First-principles data

[HSE06] Ga2CO in R-3m: calculated band gap = 0.22 eV
[vdW-DF-cx] InCdF₃ in Pm-3m: calculated band gap = 3.14 eV
[HSE06] Sr₂IrRuFe₂Sn₄ in C222: calculated band gap = 0.00 eV
[WC] IrGe in P2₁3, in the unit cell of CoGe: calculated band gap = 0.00 eV; vs experimental value: unstrained IrGe (B13, MnP type, Pnma): band gap 0 eV (a metal, no gap)
[r²SCAN+D3(BJ)] YBrCl₂ in P1: calculated band gap = 4.56 eV
[optB88-vdW] SbAsSSe₂ in C2/m: calculated band gap = 0.00 eV
[r²SCAN] KNa₂PO₃S in Cm: calculated band gap = 4.68 eV
[r²SCAN] Lu₂O₂S in P-3m1, in the unit cell of Sc₂O₂S: calculated band gap = 3.56 eV; vs experimental value: unstrained Lu2O2S (P-3m1): band gap 4.48 eV (powder, diffuse reflectance)
[BEEF-vdW] CaCo₂SiGa in I4mm, in the unit cell of CaCo₂SiSb: calculated band gap = 0.00 eV
[r²SCAN+D3(BJ)] Sn₂S₃Se in P-3m1: calculated band gap = 1.52 eV
[HSEsol] Sr2CuZn in R3m: calculated band gap = 0.00 eV
[optB86b-vdW] Hg₃SeTe₂ in P-4m2, in the unit cell of Cd₃SeTe₂: calculated band gap = 0.00 eV
[LDA] LuSH in P-6m2, on the lattice of YSH: calculated band gap = 1.09 eV
[HSE06] Ga₃P₂As in P-4m2, in the unit cell of In₃P₂As: calculated band gap = 0.33 eV
[HSE06] ScNi₂P₂ in P-3m1: calculated band gap = 0.00 eV
[HSE06] ZrAgSn in I4mm: calculated band gap = 0.00 eV
[r²SCAN0] Rb₄AuCl₃ in Cmmm, in the unit cell of Rb₄AuBr₃: calculated band gap = 4.83 eV
[r²SCAN] RaSr₂S₃ in P-3m1: calculated band gap = 2.74 eV
[optB88-vdW] SrPb2SiCl2 in Immm: calculated band gap = 0.00 eV
[HISS] Mo2InGaO8 in Imm2 (remark: doubtful): calculated band gap = 1.76 eV
[TASK] CdZnSi₂SbP₃ in P1: calculated band gap = 1.72 eV
[HSE06] SrNiAuZn in R3m, on the lattice of SrNiCuZn: calculated band gap = 0.00 eV
[PBEsol+D3] rutile SnO₂ in P4₂/mnm: calculated band gap = 1.10 eV; vs experimental value: band gap 3.6 eV (bulk)
[HSE06] CuNb₂O₆ in P-1 (remark: not the ground state): calculated band gap = 3.39 eV; vs experimental value: CuNb2O6 (phase not stated): band gap 1.9 eV (powder, p-type, solution combustion synthesis, calcined at 600 C)
[LDA] Ni₉CdIn₂ in P-3m1: calculated band gap = 0.00 eV
[evGW0@r²SCAN] CuAgGa2O4 in P2/m: calculated band gap = 2.01 eV
[HSE06] WV2C2Si in P63/mmc, on the lattice of WTi2C2Si: calculated band gap = 0.00 eV
[r²SCAN+rVV10] Ag₃Co₃SeS₅ in Cm: calculated band gap = 0.46 eV
[PBEsol] CsNdO2 in R-3m, at 2 GPa (remark: doubtful: the run may have ended in a false, metastable or unconverged electronic or spin state): calculated band gap = 0.00 eV
[HSE06] CaMg₂Se₃ in Immm: calculated band gap = 3.12 eV
[HSE06] Pb₂CdSnTe₄ in P2/m: calculated band gap = 0.00 eV
[SCAN] zinc-blende GaAs in F-43m, +1.5% uniaxial strain along [001]: calculated band gap = 0.66 eV; vs experimental value: unstrained GaAs (zincblende, F-43m): band gap 1.43 eV